Simulation summary

DFT-r2SCAN gives a (11-20) slab of MgSn2As2 (about 8 Å thick (on the ordered crystal's own axes)) a calculated band gap of 0.2 eV. As measured, BaS3 (P-421m) has a band gap of 2.51 eV (nanostructure, diffuse reflectance). DFT-HSE06 gives the (100) surface of BaS3 (space group Aea2) (10.3 Å film) a calculated band gap of 2.2 eV. DFT-r2SCAN predicts that a (10-10) slab of Pd4Cu3Ga2 (space group P-3m1, #164) (14.5 Å film) has a calculated band gap of 0.0 eV. r2SCAN+D3(BJ) predicts that Sc3PdGaSn (space group I4/mmm, #139) has a calculated band gap of 0.0 eV. PBEsol+SOC gives Pt6Ni5Al (space group C2/m, #12) a calculated band gap of 0.0 eV. optB88-vdW gives a (111) slab of Y6In2C (space group Fm-3m, #225) (5.6 Å film) a calculated band gap of 0.0 eV. HISS gives VCoAs (space group Pnma, #62) a calculated band gap of 0.0 eV. DFT-HSE06 gives Ni7Cu2 (space group P-62m, #189) a calculated band gap of 0.0 eV. vdW-DF-cx predicts that Hf2Pt2AlSb (space group I-42d) has a calculated band gap of 1.0 eV. In the lab, HfS2 (P-3m1) shows a band gap of 1.96 eV (1T octahedral layered). rev-vdW-DF2 gives CdI2-type HfS2 a calculated band gap of 0.9 eV. DFT-r2SCAN gives the (010) surface of Sc4CoSb (space group C2/c) (12.2 Å film) a calculated band gap of 0.0 eV. DFT (LDA) gives a sheet of SnZnSe2 (space group P63mc) (2 layers) a calculated band gap of 0.6 eV. DFT-HSE06 gives HfZrTiNi4P4 (space group Pm, #6) a calculated band gap of 0.0 eV. LDA+SOC predicts that WFeIr2 (space group I4/mmm, #139) has a calculated band gap of 0.0 eV. HSEsol gives the (110) surface of Hf2TaIr (space group P4/mmm) (9.2 Å film) a calculated band gap of 0.0 eV. AM05 predicts that a (100) slab of PtAl3 (space group Pnma, #62) (13.7 Å film) has a calculated band gap of 0.0 eV. Measurements on bulk Ti3Ta (phase not stated) find a band gap of 0 eV (a metal, no gap). DFT-HSE06 predicts that a (100) slab of Ti3Ta (space group Imm2, #44) (4.2 Å film) has a calculated band gap of 0.0 eV. DFT-HSE06 gives a (100) slab of RuAl8 (about 13 Å thick ({110} on the underlying cubic axes)) a calculated band gap of 0.0 eV. PBEsol+DMFT predicts that a (100) slab of Lu2Ni2In (space group P4/mbm, #127) (3.6 Å film) has a calculated band gap of 0.0 eV. DFT (LDA) predicts that a (010) slab of TiCoAs (space group Pnma, #62) (5.5 Å film) has a calculated band gap of 0.0 eV. DD-r2SCANH predicts that CaHfN2 (space group R-3m, #166) has a calculated band gap of 1.5 eV. HISS predicts that a (100) slab of MgAg3ZnGa (space group P21/m, #11) (14.8 Å film) has a calculated band gap of 0.0 eV. DFT-r2SCAN predicts that a (110) slab of half-Heusler TiRhSb (8.6 Å film) has a calculated band gap of 0.3 eV. r2SCAN+D4+SOC predicts that BaSiF6 (space group Fm-3m, #225) has a calculated band gap of 7.8 eV. HISS gives a (110) slab of MgTaPt2 (about 12 Å thick, with Zn for the outermost Mg) a calculated band gap of 0.0 eV. DFT-HSE06 predicts that a (110) slab of Hf5RuRh4 (space group P4/mmm, #123) (4.6 Å film) has a calculated band gap of 0.0 eV. LC-ωPBE gives GeSSe (space group P21/c, #14) a calculated band gap of 7.3 eV. HSE06+D3(BJ) gives a nanosheet of InGa2TeSe2 (space group Cm, #8) (1 layer) a calculated band gap of 2.0 eV. HSEsol predicts that DyAl (space group Pm-3m) has a calculated band gap of 0.0 eV. DFT-HSE06 predicts that a (010) slab of Al2Si2O7 (space group P21/c, #14) (4.7 Å film) has a calculated band gap of 5.7 eV. DFT-r2SCAN predicts that Y8CoCu3S4 (space group Cm, #8) has a calculated band gap of 0.0 eV. DFT-r2SCAN predicts that a (11-20) slab of BaCu2Al (about 13 Å thick (on the ordered crystal's own axes), with Sr for the outermost Ba) has a calculated band gap of 0.0 eV.